Computed values

Q: What does r2SCAN, at 300 K with vibrations give for magnesium cobaltite [Pnma]?
A: The volume at 300 K with vibrations by r2SCAN is 8.57 Å³ per atom.

Task: estimate the r2SCAN, at 300 K with vibrations result for germanium(IV) nitride [P4̄3m].
Answer: volume at 300 K with vibrations by r2SCAN 11.76 Å³ per atom

Task: estimate the r2SCAN, at 300 K with vibrations result for Pt2HfO6 [P-31m].
Answer: volume at 300 K with vibrations by r2SCAN 11.46 Å³ per atom

Q: What does r2SCAN, at 300 K with vibrations give for YPd₃Se₄ [Pm3̄n]?
A: The volume at 300 K with vibrations by r2SCAN is 21.54 Å³ per atom.

Q: What does r2SCAN, at 300 K with vibrations give for VCrAlGe [F-43m]?
A: The volume at 300 K with vibrations by r2SCAN is 14.95 Å³ per atom.

Task: estimate the r2SCAN, at 300 K with vibrations result for LaCuO₂ [P6₃/mmc].
Answer: volume at 300 K with vibrations by r2SCAN 18.19 Å³ per atom
When LaCuO2 (R-3m) is measured, the volume is 18.10 Å³/atom (diffraction).

Task: estimate the r2SCAN+rVV10, at 300 K with vibrations result for Al₂GeTe [I4̄2d].
Answer: volume at 300 K with vibrations by r2SCAN 26.70 Å³ per atom

Task: estimate the r2SCAN, at 300 K with vibrations result for NiZn₂ [Cmcm].
Answer: volume at 300 K with vibrations by r2SCAN 12.41 Å³ per atom